DFT results

tetragonal ordered AlAs0.5Sb0.5 (P-4m2) by PBE (remark: doubtful) => mean electronic relative permittivity 11.11, long-wavelength refractive index (mean over directions) 3.333
orthorhombic Pb2TiSnO6 (Amm2) by PBEsol => mean electron effective mass 0.36 electron masses
trigonal In2GaAlN4 (P3m1), under 6 GPa pressure by PBE => change in volume -3.754 %
triclinic Ga6P3As2Sb (P1) by r2SCAN+D3(BJ) (remark: doubtful: it includes the strain energy of another functional's geometry) => formation energy -0.4 eV per atom
Li2O (Fm-3m), +3.6% biaxial strain in the (001) plane by PBE => static dielectric constant 9 [experiment: Li2O (Fm-3m): static permittivity = 8.06 (by infrared reflectivity, on a single crystal)]
monoclinic Rb2GeS3 (C2/m), under biaxial strain of +4.5% in the (001) plane by PBEsol => lattice constant a 14.05 Å, lattice constant b 7.139 Å, lattice constant c 9.639 Å, density 2.939 g/cm³, mean distance to the nearest neighbour 2.574 Å, shortest distance from Ge to its first shell of neighbours 2.174 Å
tetragonal BaAl2ZrO6 (P4/mmm) by PBE => formation energy -2.8 eV per atom
HgSn4S2Te3 (I4mm), at 1 GPa by PET-OMAD-S (machine-learned potential) => volume 27 Å³ per atom
tetragonal BaPbSn2O6 (P4/mmm) by LDA (remark: doubtful) => hole mass (harmonic mean over directions) 1.402 m_e
orthorhombic BaSrHf2O6 (Amm2) by SevenNet-l3i5+D3(BJ) (machine-learned potential) (remark: doubtful; without LO-TO splitting) => highest zone-center phonon frequency 762 cm⁻¹
BaAl2TiO6 (R32) by SevenNet-l3i5+D3(BJ) (machine-learned potential) => volume 11 Å³ per atom
tetragonal NiIrCu (I4mm), under 3 GPa pressure by vdW-DF-C09 => calculated band gap 0.0 eV
Ga2HgSn (Cm) by vdW-DF2 => calculated band gap 0.0 eV
ZB indium monophosphide, +0.8% uniaxial deformation along [001] by PBE+D3(BJ) => lowest optical phonon at the zone centre (negative if imaginary) 294.5 cm⁻¹
orthorhombic Si9C (Imm2), sheared by +6.75% between the [001] and [010] axes by LDA => density of states within about 0.2 eV of the Fermi level 0.053 states/eV per atom
SnSe2, sheet, +2.4% biaxial strain in its plane by revPBE => energy relative to the unstrained cell 9.914 meV/atom, mean in-plane stress, positive in tension 1.504 N/m
trigonal Ga6N3AsP2 (P31m) by PET-OMat-S (machine-learned potential) => volume 17 Å³ per atom
tetragonal InH2F (P4/mmm), +1.5% uniaxial deformation along [001] by r²SCAN => lattice constant a 3.747 Å, lattice constant c 4.354 Å, density 3.689 g/cm³, mean distance to the nearest neighbour 1.949 Å, shortest distance from H to its first shell of neighbours 1.874 Å, longest distance from H to its first shell of neighbours 1.874 Å
rhombohedral BaSnS2 (R-3m), at the lattice parameters of PbSnS2 by PET-OMat-S (machine-learned potential) => elastic constant C44 56.11 GPa, Poisson's ratio (Hill average) 0.366, longitudinal speed of sound in a polycrystal 4.693 km/s, transverse speed of sound in a polycrystal 2.160 km/s, elastic Debye temperature 244.5 K [experiment: unstrained BaSnS2 (monoclinic, P21/c): Debye temperature = 198 K (powder, calorimetric, heat capacity)]
rhombohedral ordered GaTe0.5Se0.5 (R3m), under biaxial strain of -1.2% in the (0001) plane by r2SCAN+D3(BJ) => lattice constant a 3.874 Å, lattice constant c 24.90 Å, density 5.326 g/cm³, mean distance to the nearest neighbour 2.488 Å, shortest distance from Se to its first shell of neighbours 2.497 Å, longest distance from Se to its first shell of neighbours 2.497 Å
trigonal strontium cerium oxide (SrCeO3) (P3m1), -4.5% biaxial (0001) strain at constant perpendicular cell length by PBE => calculated band gap 2.1 eV
rutile nickelous fluoride by LDA (VWN) (remark: doubtful) => calculated band gap 0.0 eV [experiment: band gap = 9.0 eV]
tetragonal La2MnAlS6 (P4/mmm) by PBEsol (remark: doubtful) => net magnetic moment 0.4 μB per atom
monoclinic ordered WS0.75Se1.25 (Cm), under biaxial strain of -1.5% in the (100) plane by GFN1-xTB (tight binding) => energy relative to the unstrained cell 5.608 meV/atom, mean in-plane stress, positive in tension -3.417 GPa